DFT results

| Compound | Space group | Case | Method | Result | observed |
|---|---|---|---|---|---|
| Nb1 O8 Zr3 | P$\bar{4}$3m | - | DFT-LDA | electronic DOS in a window of about ±0.4 eV centered on the Fermi energy 0.437 states/eV per atom | - |
| Mo3 S2 Se6 Ti1 | P3m1 | - | vdW-DF3-opt1 | electronic DOS in a window of about ±0.4 eV centered on the Fermi energy 0.158 states/eV per atom | - |
| C1 N1 Nb2 Ti6 | Fm$\bar{3}$m | - | hybrid DFT (HSE06) | electronic DOS in a window of about ±0.4 eV centered on the Fermi energy 0.563 states/eV per atom; G$_{Hill}$ 92.06 GPa; Hill-averaged Young's modulus 236.5 GPa; highest Gamma-point phonon wavenumber of the calculated cell 618.0 1/cm; excess enthalpy over a mechanical mixture of Pm$\bar{3}$m Ti$_{3}$NbN and Pm$\bar{3}$m Ti$_{3}$NbC -10.66 meV per atom; isotropic Poisson ratio (VRH) 0.285 | - |
| Ga4 Mn1 | Im$\bar{3}$m | at 4 GPa | WC | electronic DOS in a window of about ±0.4 eV centered on the Fermi energy 0.411 states/eV per atom; maximum spin magnetic moment on a single atom 0.972 Bohr magnetons | Ga4 Mn1 (Im-3m): ordered moment 0.8 μB (for Mn, at 1.5 K, by neutron powder diffraction, on a polycrystal) |
| Ag2 Pb1 Se2 Te1 | Cmc2$_{1}$ | on the lattice of Ag2SnSe2Te | DFT (PBEsol) | electronic DOS in a window of about ±0.4 eV centered on the Fermi energy 0.494 states/eV per atom | - |
| ordered Ta$_{0.5}$Nb$_{2.5}$Si | P$\bar{4}$m2 | - | r²SCAN+D3(BJ)-ATM+SOC | electronic DOS in a window of about ±0.4 eV centered on the Fermi energy 0.969 states/eV per atom; excess enthalpy over a mechanical mixture of Pm$\bar{3}$n Nb$_{3}$Si and Pm$\bar{3}$n Ta$_{3}$Si 1.284 meV per atom | - |
| Al2 Hf1 Zn1 | Cmmm | - | DFT (PBEsol) | electronic DOS in a window of about ±0.4 eV centered on the Fermi energy 0.270 states/eV per atom | - |
| Ca6PdSb2Au3 | Immm | - | r²SCAN+D3(BJ) | electronic DOS in a window of about ±0.4 eV centered on the Fermi energy 0.294 states/eV per atom; excess enthalpy over a mechanical mixture of Fm$\bar{3}$m Ca$_{2}$PdAu and Fm$\bar{3}$m Ca$_{2}$SbAu 10.35 meV per atom | - |
| Ta10AgAu | C2/m | - | hybrid DFT (HSE06) | electronic DOS in a window of about ±0.4 eV centered on the Fermi energy 0.738 states/eV per atom | - |
| Hf3 P4 Sc1 Ti4 | I4mm | - | DFT (PBEsol) | electronic DOS in a window of about ±0.4 eV centered on the Fermi energy 0.542 states/eV per atom | - |
| AuNi2Si | I4/mcm | - | SCAN | electronic DOS in a window of about ±0.4 eV centered on the Fermi energy 0.507 states/eV per atom | - |
| As6 Ge3 Hg1 Zn2 | C2 | - | HSEsol | electronic DOS in a window of about ±0.4 eV centered on the Fermi energy 0.050 states/eV per atom | - |
| Au2 La1 Sn2 Sr1 | C2/m | - | hybrid DFT (HSE06) | electronic DOS in a window of about ±0.4 eV centered on the Fermi energy 0.459 states/eV per atom | - |
| C2 Ge2 Si3 | R3m | at 4 GPa | SCAN+rVV10 | electronic DOS in a window of about ±0.4 eV centered on the Fermi energy 0.138 states/eV per atom | - |
| Au6 In3 Nb2 Ta1 | Cmmm | - | HISS | electronic DOS in a window of about ±0.4 eV centered on the Fermi energy 0.317 states/eV per atom | - |
| Al1 Pt2 Zn1 | P4/mmm | - | hybrid DFT (HSE06) | electronic DOS in a window of about ±0.4 eV centered on the Fermi energy 0.202 states/eV per atom; highest Gamma-point phonon wavenumber of the calculated cell 308.6 1/cm | - |
| Mn2FeOsSi8 | I4/mmm | - | hybrid DFT (HSE06) | electronic DOS in a window of about ±0.4 eV centered on the Fermi energy 0.246 states/eV per atom; highest Gamma-point phonon wavenumber of the calculated cell 546.9 1/cm | - |
| Se8 Sn3 Ti1 | P2/m | +3.6% uniaxial strain along [100], other dimensions held | TASK | electronic DOS in a window of about ±0.4 eV centered on the Fermi energy 0.178 states/eV per atom | - |
| Co1 Ni1 Se6 Y2 | R$\bar{3}$ | - | hybrid DFT (HSE06) | electronic DOS in a window of about ±0.4 eV centered on the Fermi energy 0.343 states/eV per atom; highest Gamma-point phonon wavenumber of the calculated cell 239.8 1/cm | - |
| Al3 Cr1 | I4/mmm | - | rSCAN | electronic DOS in a window of about ±0.4 eV centered on the Fermi energy 0.296 states/eV per atom; maximum spin magnetic moment on a single atom 2.659 Bohr magnetons | - |
| ordered PbSi$_{0.5}$Ge$_{0.5}$C | P3m1 | - | r²SCAN+rVV10 | electronic DOS in a window of about ±0.4 eV centered on the Fermi energy 0.242 states/eV per atom | - |
| Hf2 In3 Mg6 Zr1 | C2/m | - | hybrid DFT (HSE06) | electronic DOS in a window of about ±0.4 eV centered on the Fermi energy 0.358 states/eV per atom | - |
| Al6 Ni1 Pt1 Rh4 | I4/mmm | - | optB88-vdW | electronic DOS in a window of about ±0.4 eV centered on the Fermi energy 0.414 states/eV per atom; excess enthalpy over a mechanical mixture of P4/mmm Rh$_{2}$NiAl$_{3}$ and P4/mmm Rh$_{2}$PtAl$_{3}$ -1.983 meV per atom | - |
| Ti8NbVCo2 | I4/mmm | +2% biaxial strain in the (001) plane | DFT (PBEsol) | electronic DOS in a window of about ±0.4 eV centered on the Fermi energy 1.579 states/eV per atom; strain energy E$_{s}$ 6.671 meV per atom; avg. in-plane stress (+ = tension) 3.511 GPa | - |